In the lab, unstrained HfO2 (phase not stated) shows a smallest direct gap of 5.9 eV.
Q: What does HSE06@PBE give for HfO2 (space group P42/nmc) (+3% biaxial strain in the (001) plane)?
A: The calculated minimum vertical band gap is 6.049 eV.

Measurements on SrHfO3 (Pnma) find a band gap of 6.1 eV (film, spectroscopic ellipsometry).
Q: What does HSE06@PBE give for SrHfO3 (space group P4/mbm)?
A: The calculated minimum vertical band gap is 5.672 eV.

Task: estimate the MS2 result for ordered GaTe0.25Se0.75 (space group P3m1) (-2.25% [1-100] uniaxial strain).
Answer: calculated minimum vertical band gap 0.725 eV

Measurements on unstrained PdNa2C2 (P-3m1) find a smallest direct gap of 2.09 eV (powder, diffuse reflectance).
Task: estimate the HSE06@PBE result for PdNa2C2 (space group P-3m1) (under biaxial strain of +2% in the (0001) plane, other dimensions fixed).
Answer: calculated minimum vertical band gap 1.697 eV

Task: estimate the HSE06+D3(BJ)-ATM result for SnCdCu2Te2S2 (space group Fmm2) (+3% (001) biaxial strain).
Answer: calculated minimum vertical band gap 0.528 eV

Q: What does DFT-LDA give for YAlGaN3 (space group P3m1)?
A: The calculated minimum vertical band gap is 1.349 eV.

Q: What does GW (G0W0@PBE) give for GeSi7 (space group P-43m) (-1.2% biaxial strain in the (001) plane)?
A: The calculated minimum vertical band gap is 0.778 eV.

Task: estimate the PBEsol+U result for ZnMg2O3 (space group P-3m1) (+2.4% (0001) biaxial strain).
Answer: calculated minimum vertical band gap 3.165 eV

Experimentally, MoO3 (orthorhombic alpha-MoO3, Pnma) has a smallest direct gap of 3.2 eV (nanostructure, diffuse reflectance spectroscopy).
Q: What does HSE06@PBE give for β′-molybdic anhydride?
A: The calculated minimum vertical band gap is 3.192 eV.

Task: estimate the HSE result for Al2Ag2Se3Te (space group C2).
Answer: calculated minimum vertical band gap 2.026 eV

Q: What does r2SCAN+D3(BJ) give for Mo2SSe2Te (space group Pm)?
A: The calculated minimum vertical band gap is 1.089 eV.

Task: estimate the HSE06+D3(BJ) result for AlGa2PAs2 (space group Pm).
Answer: calculated minimum vertical band gap 2.098 eV

Task: estimate the r²SCAN result for BaTe (space group Fm-3m) (on the lattice of SrTe).
Answer: calculated minimum vertical band gap 1.932 eV

In experiments on CdTe (F-43m), the band gap is 1.5 eV (zinc blende).
Task: estimate the optB88-vdW result for cubic cadmium(II) telluride.
Answer: calculated minimum vertical band gap 0.514 eV

As measured, unstrained BaTiO3 (Pm-3m) has a band gap of 3.41 eV (thermal gap from high-temperature equilibrium conductivity (above 600 C), conductivity minimum vs PO2).
Task: estimate the B3LYP result for cubic BaTiO3 (space group Pm-3m) (-1.2% biaxial strain in the (001) plane).
Answer: calculated minimum vertical band gap 3.445 eV

Measurements on unstrained Nb2O5 (orthorhombic, Pbam) find a band gap of 3.5 eV.
Task: estimate the HSE06@PBE result for diniobium pentoxide (space group Cmmm) (uniaxial [100] strain of +1.6%, laterally clamped).
Answer: calculated minimum vertical band gap 4.030 eV